First-principles data

Q: What does GW (G0W0 from HSE06) give for HfZnN₂ [I4̄2d, #122] (+2.4% (001) biaxial strain)?
A: The computed smallest direct gap is 4.021 eV.

Q: What does DFT-PBEsol give for TiZnAgCuS₄ [I4̄, #82]?
A: The computed smallest direct gap is 0.944 eV.

Q: What does optPBE-vdW give for Na2CdZn3AlGaTe8 [P1]?
A: The computed smallest direct gap is 1.058 eV.

Q: What does revPBE0 give for Ge₂N₂O [Cmc2₁, #36] (ε = +3% along [010], all other strain components zero)?
A: The computed smallest direct gap is 5.145 eV.

Q: What does RS-DDH give for RbI₂ [C2/m, #12] (in the CsI₂ lattice)?
A: The computed smallest direct gap is 3.492 eV.

Q: What does PBEsol+D3(BJ) give for LaBaNO [R3m, #160]?
A: The computed smallest direct gap is 0.927 eV.

Task: estimate the hybrid DFT (HSE06) result for ordered In₁.₅Al₀.₅Se₃ [R3, #146] (+1.5% (0001) biaxial strain).
Answer: computed smallest direct gap 0.557 eV

Task: estimate the LDA (VWN) result for GeGaSbSe [P3m1, #156].
Answer: computed smallest direct gap 0.440 eV

Task: estimate the PBEsol+D3(BJ) result for W₂Ba₃O₉ [R3̄m, #166].
Answer: computed smallest direct gap 2.829 eV

In experiments on Bi2OS2 (P4/nmm), the optical gap is 0.99 eV (from a Tauc plot that assumes a direct transition, at an unstated temperature, by diffuse reflectance, on a powder).
Task: estimate the DFT (LDA) result for Bi₂OS₂ [P4/nmm, #129] ([001], [100] shear strain component = +6.75%).
Answer: computed smallest direct gap 0.660 eV

When TaLa3O7 (orthorhombic weberite, Cmcm) is measured, the band gap is 4.6 eV.
Task: estimate the PBEsol0 result for TaLa₃O₇ [C222₁, #20].
Answer: computed smallest direct gap 6.196 eV

Q: What does hybrid DFT (HSE06) give for LiI2 [P-1]?
A: The computed smallest direct gap is 2.421 eV.

Q: What does PBE0+SOC give for RbLiZrF6 [P312]?
A: The computed smallest direct gap is 10.16 eV.

Task: estimate the DSH result for AgNa₂AsTe₄ [I4̄, #82].
Answer: computed smallest direct gap 1.135 eV

Measurements on InAs0.6Sb0.4 (random alloy without CuPt ordering, F-43m) find a band gap of 0.12 eV (film, 13 K, photoluminescence).
Task: estimate the HISS result for ordered InAs₀.₆Sb₀.₄ [R3m, #160].
Answer: computed smallest direct gap 0.153 eV

When MgSe (zincblende, F-43m) is measured, the band gap is 4.0 eV.
Task: estimate the RS-DDH result for rock-salt MgSe [Fm-3m].
Answer: computed smallest direct gap 3.606 eV

Q: What does GW (G0W0 from HSE06) give for Tl₂SCl₄IBr [I4mm, #107] (in the Cs₂SCl₄IBr lattice)?
A: The computed smallest direct gap is 3.626 eV.

Q: What does sX-LDA give for MgZn2N2 [P-3m1]?
A: The computed smallest direct gap is 1.236 eV.

Task: estimate the hybrid DFT (HSE06) result for ZnMgGeS₄ [I4̄, #82] (ε = +2.4% along [110], all other strain components zero).
Answer: computed smallest direct gap 3.384 eV

Q: What does hybrid DFT (HSE06) give for half-Heusler PbPtHf?
A: The computed smallest direct gap is 1.506 eV.

Q: What does rev-vdW-DF2 give for In2AlBN4 [I-4] (+2% uniaxial strain along [110])?
A: The computed smallest direct gap is 1.389 eV.

Task: estimate the DD-r2SCANH result for Bi₄Sb₂S₃ [P3̄m1, #164] (+1.5% (0001) biaxial strain).
Answer: computed smallest direct gap 0.819 eV

Task: estimate the GW (G0W0 from r2SCAN) result for ordered Mg₀.₆Zn₀.₄O [C2/m, #12].
Answer: computed smallest direct gap 5.412 eV

Q: What does hybrid DFT (HSE06) give for ordered BiAsS₀.₅Te₂.₅ [R3m, #160]?
A: The computed smallest direct gap is 0.723 eV.

Task: estimate the hybrid DFT (HSE06) result for Al₂InScO₆ [P3̄m1, #164] (at 8 GPa).
Answer: computed smallest direct gap 5.172 eV

Task: estimate the hybrid DFT (HSE06) result for ordered Sn₀.₈Ge₀.₂S [I4, #79].
Answer: computed smallest direct gap 0.682 eV

When Cd0.6Mg0.4Te (alloy, F-43m) is measured, the band gap is 2.35 eV (film, 5 K).
Q: What does DFT-PBEsol give for ordered Cd₀.₆Mg₀.₄Te [R3m, #160]?
A: The computed smallest direct gap is 1.064 eV.

Task: estimate the hybrid DFT (HSE06) result for LiNbO3-type ZnGeO₃ ([11̄00], [112̄0] shear strain component = +3.6%).
Answer: computed smallest direct gap 3.633 eV

Task: estimate the hybrid DFT (HSE06) result for Sr₂GeO₄ [P2₁/m, #11] (at 2 GPa).
Answer: computed smallest direct gap 5.530 eV

Task: estimate the DFT (r2SCAN) result for CN [Pnnm, #58].
Answer: computed smallest direct gap 4.934 eV

Q: What does r2SCAN+rVV10 give for PtSeSO₈ [Cm, #8] (+0.8% (010) biaxial strain)?
A: The computed smallest direct gap is 2.293 eV.

Task: estimate the DFT (r2SCAN) result for HgSb₂S₄ [C2/m, #12].
Answer: computed smallest direct gap 1.524 eV